First-principles data

## rhombohedral ScCuS2 (R-3m)
r²SCAN results
formation energy: -1.43 eV/atom

## orthorhombic La2Cu3Ge (Pmm2)
r²SCAN results
formation energy: -0.42 eV/atom

## hexagonal Mg4Pt2GaSi (P-6m2)
GGA-PBEsol results
formation energy: -0.65 eV/atom

## tetragonal ZnPdAu6 (I4/mmm)
PET-MAD-S 1.6 (machine-learned potential) results
formation energy: -0.14 eV/atom

## rhombohedral Mg3Ga2O6 (R3m)
r2SCAN+D3(BJ)-ATM results
formation energy: -2.51 eV/atom

## hexagonal Sr2AuGa3 (P-6m2)
DFT-LDA results
formation energy: -0.60 eV/atom

## monoclinic VTiGe4 (C2/m)
r²SCAN results
formation energy: -0.15 eV/atom

## Y6Mg2AlIn3 (I4mm)
r²SCAN results
formation energy: -0.45 eV/atom

## Be2Zn3S4Se (I-4m2)
PET-MAD-S 1.6 (machine-learned potential) results
formation energy: -1.04 eV/atom

## Cd4S2SeTe (I-42m)
DFT-LDA results
formation energy: -0.54 eV/atom

## rhombohedral Sc2SiSe (R-3m)
optB88-vdW results
formation energy: -1.24 eV/atom

## orthorhombic Cu2ZnSiSe2Te2 (Fmm2)
SCAN results
remark: doubtful: it includes the strain energy of another functional's geometry
formation energy: -0.29 eV/atom

## trigonal CaTlO6I (P312)
r²SCAN results
formation energy: -1.20 eV/atom

## tetragonal In3GaAl2Sb6 (P-4m2)
PET-OMAD-S+D3(BJ) (machine-learned potential) results
formation energy: -0.01 eV/atom

## CsCl-type SrTe
HSE results
remark: doubtful: it includes the strain energy of another functional's geometry
formation energy: -1.69 eV/atom

## tetragonal Rb2CaMgAs2 (P-4m2)
GGA-PBEsol results
formation energy: -0.75 eV/atom

## tetragonal ordered In0.5Ga0.5As0.25Sb0.75 (P-4m2)
r²SCAN results
formation energy: -0.26 eV/atom

## cubic Ca4PoTe3 (Pm-3m)
revTPSS results
formation energy: -1.68 eV/atom

## TiPtPd (P4/nmm)
SG4 results
formation energy: -0.73 eV/atom

## orthorhombic Sn3PbSi2 (Imm2)
SG4 results
formation energy: 0.23 eV/atom

## tetragonal SrTiO3
GGA-PBEsol results
formation energy: -3.26 eV/atom
observed: SrTiO3 (perovskite, Pm-3m): formation enthalpy -1653 kJ/mol (galvanic cell measurements)

## Ni2GaAl (P63/mmc)
WC results
formation energy: -0.50 eV/atom

## tetragonal K2O (P42/mnm)
DFT-LDA results
formation energy: -1.21 eV/atom
observed: K2O (crIII): formation enthalpy -361.7 kJ/mol (298.15 K)

## cubic BaCuIn3 (Pm-3m)
SevenNet-0 (machine-learned potential) results
formation energy: -0.21 eV/atom